DFT results

anhydrous magnesium perchlorate (I-4m2), compare: mixture by DFT-PBEsol -> volume V from the PBE functional revised for solids (PBEsol) 11.91 Å³ per atom, PBEsol formation enthalpy ΔH_f at 0 K -0.489 eV atom⁻¹ [experiment: Mg(ClO4)2 (P21/c): formation enthalpy -135.97 kcal/mol (298 K); Mg(ClO4)2 (P21/c): volume 12.82 Å³/atom (296 K, diffraction)]
PdLi3 (Fm-3m), compare: elements by DFT-PBEsol -> volume V from the PBE functional revised for solids (PBEsol) 14.19 Å³ per atom, PBEsol formation enthalpy ΔH_f at 0 K -0.253 eV atom⁻¹ [experiment: volume 14.80 Å³/atom (diffraction)]
FeLiSi2O6 (P21), compare: structure by DFT-PBEsol -> volume V from the PBE functional revised for solids (PBEsol) 26.21 Å³ per atom, PBEsol formation enthalpy ΔH_f at 0 K -2.276 eV atom⁻¹, largest magnetic moment on any atom in GGA-PBEsol 3.52 μ_B [experiment: FeLiSi2O6 (C2/c): volume 10.42 Å³/atom (298 K, diffraction)]
MgBe4S5 (I-4), compare: mixture by DFT-PBEsol -> volume V from the PBE functional revised for solids (PBEsol) 15.59 Å³ per atom, PBEsol formation enthalpy ΔH_f at 0 K -1.124 eV atom⁻¹
orthorhombic lutetium chromite, compare: elements by DFT-PBEsol -> volume V from the PBE functional revised for solids (PBEsol) 10.39 Å³ per atom, PBEsol formation enthalpy ΔH_f at 0 K -2.832 eV atom⁻¹, largest magnetic moment on any atom in GGA-PBEsol 2.19 μ_B
SnPtGd (F-43m), compare: structure by DFT-PBEsol -> volume V from the PBE functional revised for solids (PBEsol) 24.01 Å³ per atom, PBEsol formation enthalpy ΔH_f at 0 K -0.988 eV atom⁻¹, largest magnetic moment on any atom in GGA-PBEsol 7.02 μ_B
PtTl2I6 (P4/mnc), compare: mixture by DFT-PBEsol -> volume V from the PBE functional revised for solids (PBEsol) 34.59 Å³ per atom, PBEsol formation enthalpy ΔH_f at 0 K -0.367 eV atom⁻¹
ordered HgSe0.25S0.75 (Pm), compare: mixture by DFT-PBEsol -> volume V from the PBE functional revised for solids (PBEsol) 24.72 Å³ per atom, PBEsol formation enthalpy ΔH_f at 0 K -0.142 eV atom⁻¹
Sr(OH)F·H2O (Pmc21), compare: mixture by DFT-PBEsol -> volume V from the PBE functional revised for solids (PBEsol) 9.87 Å³ per atom, PBEsol formation enthalpy ΔH_f at 0 K -1.990 eV atom⁻¹
InPtY (P-62m), compare: mixture by DFT-PBEsol -> volume V from the PBE functional revised for solids (PBEsol) 21.11 Å³ per atom, PBEsol formation enthalpy ΔH_f at 0 K -1.026 eV atom⁻¹
NbK4Sb3O12 (R-3m), compare: mixture by DFT-PBEsol -> volume V from the PBE functional revised for solids (PBEsol) 14.59 Å³ per atom, PBEsol formation enthalpy ΔH_f at 0 K -1.875 eV atom⁻¹
BeB2C2 (Pmmn), compare: elements by DFT-PBEsol -> volume V from the PBE functional revised for solids (PBEsol) 7.70 Å³ per atom, PBEsol formation enthalpy ΔH_f at 0 K -0.096 eV atom⁻¹